{"compound": "RbK₃Se₂O₆", "space_group": "P3̄", "method": "G0W0 with the Bethe-Salpeter equation (from r2SCAN)", "remark": "estimated for the indirect exciton, with the direct one at 5.56 eV", "theoretical optical energy gap from BSE on top of G0W0 [eV]": 5.30}
{"compound": "double perovskite NbScBa₂O₆", "method": "G0W0 with the Bethe-Salpeter equation (from r2SCAN)", "theoretical optical energy gap from BSE on top of G0W0 [eV]": 4.07, "energy of the lowest-lying direct excitonic state at the G₀W₀+BSE level [eV]": 4.07, "theoretical exciton binding energy included in the optical gap [eV]": 0.57}
{"compound": "Te₂SeO₇", "space_group": "Pmn2₁", "method": "G0W0 with the Bethe-Salpeter equation (from r2SCAN)", "remark": "estimated for the indirect exciton, with the direct one at 4.64 eV", "theoretical optical energy gap from BSE on top of G0W0 [eV]": 4.54}
{"compound": "AlYGeO₅", "space_group": "Pbam", "method": "G0W0 with the Bethe-Salpeter equation (from r2SCAN)", "theoretical optical energy gap from BSE on top of G0W0 [eV]": 6.59, "energy of the lowest-lying direct excitonic state at the G₀W₀+BSE level [eV]": 6.63, "theoretical exciton binding energy included in the optical gap [eV]": 0.40}
{"compound": "WSc₆O₁₂", "space_group": "R3̄", "method": "G0W0 with the Bethe-Salpeter equation (from r2SCAN)", "remark": "estimated for the indirect exciton, with the direct one at 4.03 eV", "theoretical optical energy gap from BSE on top of G0W0 [eV]": 3.94}
{"compound": "SnK₂O₃", "space_group": "Pnma", "method": "G0W0 with the Bethe-Salpeter equation (from r2SCAN)", "theoretical optical energy gap from BSE on top of G0W0 [eV]": 4.13, "energy of the lowest-lying direct excitonic state at the G₀W₀+BSE level [eV]": 4.13, "theoretical exciton binding energy included in the optical gap [eV]": 0.79}
{"compound": "Zn₃CdS₄", "space_group": "P4̄3m", "method": "G0W0 with the Wannier-Mott model (from r2SCAN)", "remark": "with the binding by the Wannier-Mott model", "theoretical optical energy gap from BSE on top of G0W0 [eV]": 3.21, "energy of the lowest-lying direct excitonic state at the G₀W₀+BSE level [eV]": 3.21, "experiment": "Cd0.25Zn0.75S (alloy, P63mc): band gap 3.2 eV (film, optical absorption)"}
{"compound": "Li₄P₂O₇", "space_group": "P1̄", "method": "G0W0 with the Bethe-Salpeter equation (from r2SCAN)", "theoretical optical energy gap from BSE on top of G0W0 [eV]": 8.27, "energy of the lowest-lying direct excitonic state at the G₀W₀+BSE level [eV]": 8.30, "theoretical exciton binding energy included in the optical gap [eV]": 1.35}